{"compound": "W₃NbS₄Se₄", "space_group": "Pm, No. 6", "method": "LAK", "theoretical band gap [eV]": 0.00}
{"compound": "Al₂NbTi", "space_group": "P4/mmm, No. 123", "method": "PET-OMat-S (machine-learned potential)", "energy of formation [eV per atom]": -0.36}
{"compound": "B20 MnSi", "space_group": "P213", "system": "-2.25% biaxial strain in the (001) plane", "method": "GGA-PBEsol", "net moment [μB per atom]": 0.40, "lab value": "unstrained MnSi (cubic B20, P213): saturation moment per atom = 0.2 μB (single crystal, SQUID magnetometry)"}
{"compound": "AuAgTe4", "space_group": "P2/c", "method": "PBE+D3(BJ)", "theoretical band gap [eV]": 0.00, "lab value": "band gap = 0 eV (metallic, no gap)"}
{"compound": "AlAuSSe", "space_group": "Pmm2, No. 25", "method": "HSE", "theoretical band gap [eV]": 0.48}
{"compound": "VTaS₅", "space_group": "I4mm, No. 107", "system": "at 4 GPa", "method": "vdW-DF-C09", "remark": "doubtful: it relaxed to a cell whose proportions differ from the given one's by over 8%", "volume [Å³ per atom]": 27.7}
{"compound": "ZrMo5N6", "space_group": "C2/m", "method": "r²SCAN", "remark": "doubtful: it includes the strain energy of another functional's geometry", "energy of formation [eV per atom]": -0.69}
{"compound": "HfSiC2", "space_group": "P3m1", "method": "GW (G₀W₀@PBE)", "theoretical smallest direct gap [eV]": 1.622}
{"compound": "TiNiAgO₄", "space_group": "Imma, No. 74", "method": "PBE+U", "largest spin moment on one atom [μB]": 1.710}
{"compound": "ordered Sn₀.₅Si₀.₅O₂", "space_group": "Cmmm, No. 65", "system": "-0.75% biaxial strain in the (001) plane", "method": "SevenNet-0+D3(BJ) (machine-learned potential)", "volume [Å³ per atom]": 10.0}
{"compound": "PbHgTe2", "space_group": "R-3m", "system": "at 1 GPa", "method": "vdW-DF-cx", "density of states within about 0.2 eV of the Fermi level [states/eV per atom]": 0.302, "mean Fermi velocity [10⁵ m/s]": 6.316}
{"compound": "Bi₂Ag₂Au", "space_group": "Cmce, No. 64", "method": "GGA-PBE", "density of states within about 0.2 eV of the Fermi level [states/eV per atom]": 0.401}
{"compound": "Ni₃Pd", "space_group": "C2/m, No. 12", "method": "MACE-MPA-0 (machine-learned potential)", "shear modulus (Hill average) [GPa]": 80.37, "Young's modulus (Hill average) [GPa]": 212.0, "Poisson's ratio (Hill average)": 0.319, "longitudinal speed of sound in a polycrystal [km/s]": 5.586, "transverse speed of sound in a polycrystal [km/s]": 2.882, "elastic Debye temperature [K]": 418.2}
{"compound": "ordered Ge₂.₅Si₀.₅N₄", "space_group": "F4̄3m, No. 216", "system": "-3% biaxial strain in the (001) plane", "method": "GGA-PBEsol", "remark": "doubtful", "hole mass (harmonic mean over directions) [m_e]": 0.691}
{"compound": "3C-SiC", "space_group": "F-43m", "system": "-0.5% uniaxial strain along [001]", "method": "HSE06@PBE", "theoretical smallest direct gap [eV]": 5.741, "lab value": "unstrained SiC (3C, F-43m): smallest direct gap = 6.0 eV (298 K)"}
{"compound": "HfGe₂TiO₈", "space_group": "C2/m, No. 12", "method": "GGA-PBEsol", "mean electron mass [electron masses]": 0.47}